Computed values

[r2SCAN meta-GGA] Ga2 Ir1 La5 (space group Pbam): ħω_p (intraband, unscreened) = 2.00 eV, minimum unscreened plasma energy over polarizations = 1.91 eV, lowest-energy plasmon = 12.05 eV, −ε′/ε″ (633 nm) = 0.20, percentage of solar radiation absorbed by an opaque slab = 42 %, luminous transmittance of a 10 nm thick film = 28 %
[r2SCAN meta-GGA] Ag2 Sb1 Sn1 (space group C2/m): ħω_p (intraband, unscreened) = 5.92 eV, minimum unscreened plasma energy over polarizations = 4.85 eV, lowest-energy plasmon = 10.79 eV, −ε′/ε″ (633 nm) = 0.54, percentage of solar radiation absorbed by an opaque slab = 29 %, luminous transmittance of a 10 nm thick film = 20 %
[r2SCAN meta-GGA] Au1 Hf2 Ru1 (space group P4/mmm): ħω_p (intraband, unscreened) = 5.03 eV, minimum unscreened plasma energy over polarizations = 4.71 eV, lowest-energy plasmon = 12.55 eV, −ε′/ε″ (633 nm) = 0.19, percentage of solar radiation absorbed by an opaque slab = 43 %, luminous transmittance of a 10 nm thick film = 35 %
[r2SCAN meta-GGA] Ge1 Ir1 V6 (space group Pm-3): ħω_p (intraband, unscreened) = 2.96 eV, lowest-energy plasmon = 22.26 eV, −ε′/ε″ (633 nm) = 0.15, percentage of solar radiation absorbed by an opaque slab = 34 %, luminous transmittance of a 10 nm thick film = 12 %, mean ε2 over 800–2500 nm (interband only, no Drude term) = 60
[r2SCAN meta-GGA] Al1 Cu2 Ni5 (space group I4/mmm): ħω_p (intraband, unscreened) = 4.52 eV, −ε′/ε″ (633 nm) = 0.61, percentage of solar radiation absorbed by an opaque slab = 31 %, luminous transmittance of a 10 nm thick film = 22 %, width of the hyperbolic frequency range = 0.00 eV, mean ε2 over 800–2500 nm (interband only, no Drude term) = 52
[r2SCAN meta-GGA] Cu3 O12 Ti4 (space group Im-3): ħω_p (intraband, unscreened) = 1.73 eV, lowest-energy plasmon = 0.59 eV, interband absorption edge = 1.16 eV, extent of the optically clear region above the plasmon energy = 0.58 eV, percentage of solar radiation absorbed by an opaque slab = 74 %, luminous transmittance of a 10 nm thick film = 56 %
[r2SCAN+rVV10] Bi5 S2 Se5 (space group C2/m): ħω_p (intraband, unscreened) = 2.80 eV, minimum unscreened plasma energy over polarizations = 1.21 eV, lowest-energy plasmon = 1.23 eV, extent of the optically clear region above the plasmon energy = 0.00 eV, percentage of solar radiation absorbed by an opaque slab = 55 %, luminous transmittance of a 10 nm thick film = 20 %
[r2SCAN meta-GGA] SrZn2In (space group Pmma): ħω_p (intraband, unscreened) = 5.59 eV, minimum unscreened plasma energy over polarizations = 5.34 eV, lowest-energy plasmon = 11.09 eV, −ε′/ε″ (633 nm) = 0.44, percentage of solar radiation absorbed by an opaque slab = 33 %, luminous transmittance of a 10 nm thick film = 22 %
[r2SCAN meta-GGA] Ga4 La1 Ni2 Rh1 (space group R-3m): ħω_p (intraband, unscreened) = 4.06 eV, minimum unscreened plasma energy over polarizations = 2.71 eV, lowest-energy plasmon = 14.01 eV, −ε′/ε″ (633 nm) = 0.03, percentage of solar radiation absorbed by an opaque slab = 43 %, luminous transmittance of a 10 nm thick film = 30 %
[r2SCAN meta-GGA] Pd7 Sb2 Te2 Zn1 (space group I4/mmm): ħω_p (intraband, unscreened) = 4.84 eV, minimum unscreened plasma energy over polarizations = 2.61 eV, lowest-energy plasmon = 14.36 eV, −ε′/ε″ (633 nm) = 0.76, percentage of solar radiation absorbed by an opaque slab = 31 %, luminous transmittance of a 10 nm thick film = 29 %
[r2SCAN meta-GGA] VCr2B6 (space group P6/mmm): ħω_p (intraband, unscreened) = 3.59 eV, minimum unscreened plasma energy over polarizations = 2.86 eV, lowest-energy plasmon = 11.40 eV, −ε′/ε″ (633 nm) = 0.20, percentage of solar radiation absorbed by an opaque slab = 41 %, luminous transmittance of a 10 nm thick film = 24 %
[r2SCAN meta-GGA] Mg2 Ni3 Rh1 (space group R-3m): ħω_p (intraband, unscreened) = 4.41 eV, minimum unscreened plasma energy over polarizations = 4.18 eV, lowest-energy plasmon = 11.04 eV, −ε′/ε″ (633 nm) = 0.44, percentage of solar radiation absorbed by an opaque slab = 32 %, luminous transmittance of a 10 nm thick film = 25 %
[r2SCAN meta-GGA] In (indium) (space group Fddd): ħω_p (intraband, unscreened) = 10.17 eV, minimum unscreened plasma energy over polarizations = 9.74 eV, lowest-energy plasmon = 10.99 eV, −ε′/ε″ (633 nm) = 2.1, percentage of solar radiation absorbed by an opaque slab = 10 %, luminous transmittance of a 10 nm thick film = 14 %; vs measured: In (I4/mmm): plasma energy = 10.9 eV (unrestricted Drude plus two-Lorentz fit)
[r2SCAN meta-GGA] Zr5Ga (space group Cmmm): ħω_p (intraband, unscreened) = 3.13 eV, minimum unscreened plasma energy over polarizations = 3.05 eV, lowest-energy plasmon = 16.45 eV, −ε′/ε″ (633 nm) = 0.23, percentage of solar radiation absorbed by an opaque slab = 37 %, luminous transmittance of a 10 nm thick film = 21 %
[r2SCAN meta-GGA] Cu6 Ga1 Y2 (space group P-3m1): ħω_p (intraband, unscreened) = 4.34 eV, minimum unscreened plasma energy over polarizations = 4.15 eV, lowest-energy plasmon = 13.56 eV, −ε′/ε″ (633 nm) = 1.0, percentage of solar radiation absorbed by an opaque slab = 31 %, luminous transmittance of a 10 nm thick film = 32 %
[r2SCAN meta-GGA] Sc4FePd3 (space group P4/mmm): ħω_p (intraband, unscreened) = 5.45 eV, minimum unscreened plasma energy over polarizations = 4.54 eV, lowest-energy plasmon = 11.10 eV, −ε′/ε″ (633 nm) = 0.58, percentage of solar radiation absorbed by an opaque slab = 39 %, luminous transmittance of a 10 nm thick film = 45 %